We ran vdW-DF2 on MgAg$_2$SnS$_4$ (I-42m, #121) and found that its volume is 26.8 A^3/atom.
When SnSi$_3$ (C2/m, #12) is calculated with r²SCAN, the volume is 23.4 A^3/atom.
When CTi$_2$ (P-3m1, #164) is calculated with optB86b-vdW, the volume is 13.1 A^3/atom.
We ran PET-OMAD-S (machine-learned potential) on Mg$_2$YAg (F-43m, #216) and found that its volume is 21.7 A^3/atom.
We ran GGA-PBEsol on CsLiS (P-6m2, #187) and found that its volume is 26.5 A^3/atom.
We ran r²SCAN on WMoRu$_5$Ir (Amm2, #38) and found that its volume is 14.1 A^3/atom.
When Mg3La (Pm-3m) is calculated with r²SCAN, the volume is 28.2 A^3/atom. Experimentally, Mg3La (Fm-3m) has a volume of 26.16 Å³/atom (diffraction).
We ran HSE on Ta2CrCo (Fm-3m) and found that its volume is 14.6 A^3/atom.